Simulation summary

## hexagonal RbHgAs (No. 194)
r²SCAN+rVV10 results
ρ: 6.37 g/cc
ΔE vs. competing phases: -34 meV per atom
atomization energy per atom: 1.99 eV/atom
density of states at the Fermi level: 0.03 per eV per atom

## tetragonal TbPd5Sn (No. 123)
r2SCAN meta-GGA results
ρ: 10.69 g/cc
ΔE vs. competing phases: 19 meV per atom
density of states at the Fermi level: 0.17 per eV per atom

## rhombohedral Ba3Ir2O9 (No. 166)
r2SCAN meta-GGA results
bulk modulus K: 104 GPa

## hexagonal W3MoSe8 (No. 187), vanadium replacing W
the study of a defect (r²SCAN+rVV10, against HSE06's band edges) results
defect formation energy E_f (EF at midgap, most favorable chemical potentials): -0.09 eV

## tetragonal RbAg3Cu4Al8Te16 (No. 82)
HSEsol results
formation energy: -0.46 eV/atom

## orthorhombic Sr2Si (No. 62)
HSE06 hybrid DFT results
average volume per atom: 33.4 Å^3/atom
experiment: volume = 33.35 Å³/atom (diffraction)

## (211) tetragonal Ir2NiSi surface (No. 140)
r2SCAN meta-GGA results
surface energy σ: 2.62 J/m2

## orthorhombic LuPd2Cu (No. 62)
r2SCAN meta-GGA results
total magnetic moment per atom: 0.00 μB per atom

## (001) tetragonal Ni5SiS2 surface (No. 139)
r2SCAN meta-GGA results
surface energy σ: 0.07 J/m2

## orthorhombic NaLuTi2O6 (No. 31)
r²SCAN (on a learned potential's structures, which DFT didn't relax again where its forces were small, with any size correction from that potential's own relaxations) results
interstitial H migration barrier along the lowest-energy path: 0.588 eV

## tetragonal Th5GeSb4 (No. 87)
r²SCAN+rVV10 results
formation energy: -1.06 eV/atom

## Ga2GeTe (I-42d)
DD-r²SCANH with spin-orbit coupling results
smallest vertical gap relative to the band gap Eg, both from DD-r2SCANH: 0.00 eV